Calculated properties

| Formula | Symmetry | Case | Theory | Remark | Result | lab value |
|---|---|---|---|---|---|---|
| NiTi$_2$O$_5$ (0 0 1) surface | Cmcm | 4.9 Å thick | PBEsol | - | largest spin moment on one atom 1.509 μB | - |
| Ga$_6$AsP$_5$ | R3 | - | r²SCAN | - | volume 20.6 Å³ per atom | - |
| PdNb$_2$S$_6$ | C2/m | Ti$_{Nb}$, 1/6 substitution | r²SCAN+D3(BJ) | - | density of states within about 0.4 eV of the Fermi level 0.177 states/eV per atom | - |
| La$_5$Ir$_2$Sn | Fmmm | Pb$_{Sn}$, 1/4 substitution | r²SCAN | - | substitution energy 0.20 eV | - |
| MnS$_6$F$_2$ | C2/m | - | r²SCAN+rVV10 | not the ground state | largest spin moment on one atom 4.394 μB | - |
| Ga$_2$InB$_3$AsSb$_5$ | Pmm2 | - | r²SCAN | - | density of states within about 0.4 eV of the Fermi level 0.070 states/eV per atom; energy of mixing from Ga2B4AsSb5 and Ga2In4AsSb5 in the Pmm2 structure 117.5 meV/atom | - |
| ScPd (0 0 1) surface | Cmcm | 8.9 Å thick | PBEsol | - | density of states within about 0.2 eV of the Fermi level 0.947 states/eV per atom | - |
| Fe$_2$Al (0001) surface | P$\bar{3}$m1 | 10.2 Å thick | PBEsol | - | work function 3.92 eV | - |
| orthorhombic SnSe | Pnma | - | r²SCAN+rVV10 | - | lattice constant a 11.51 Å; lattice constant b 4.116 Å; lattice constant c 4.587 Å | a = 11.516, b = 4.151, c = 4.446 Å (295 K, powder XRD, on the paper's own axes) |
| Mg6IrBi2 | P31m | Ag substituting for Ir, 1 in 6 | HSE06 | - | density of states within about 0.4 eV of the Fermi level 0.195 states/eV per atom | - |
| Cs$_2$Sb | Pnma | - | HSE06 | - | calculated band gap 0.76 eV | - |
| InAl$_3$As$_3$Sb (11$\bar{2}$0) surface | P3m1 | 4.2 Å thick | LDA | doubtful: it includes the strain energy of another functional's geometry | surface energy 0.62 J/m² | - |
| Ti$_4$AuZn (1 1 0) surface | P4/mmm | 8.5 Å thick | BLYP | - | work function 3.11 eV | - |
| scheelite-type LuVO$_4$ (1 0 1) surface | I4$_1$/a | 4.5 Å thick | HSE12s | - | calculated band gap 5.49 eV | bulk LuVO4 (I41/amd): band gap 3.87 eV (luminescence excitation spectra) |
| Hf$_4$MoPd$_3$ | P4/mmm | - | r²SCAN+SOC | - | density of states within about 0.4 eV of the Fermi level 0.816 states/eV per atom | - |
| Mn$_2$CoPtNi$_8$ | P2/m | Al$_{Ni}$ (site 2 of 5), doped with 6.25% aluminum | SOGGA11 | - | density of states within about 0.4 eV of the Fermi level 1.456 states/eV per atom; spin polarisation near the Fermi level -4.28 %; net spin moment of the cell 21.3 μB; largest spin moment on one atom 2.947 μB | - |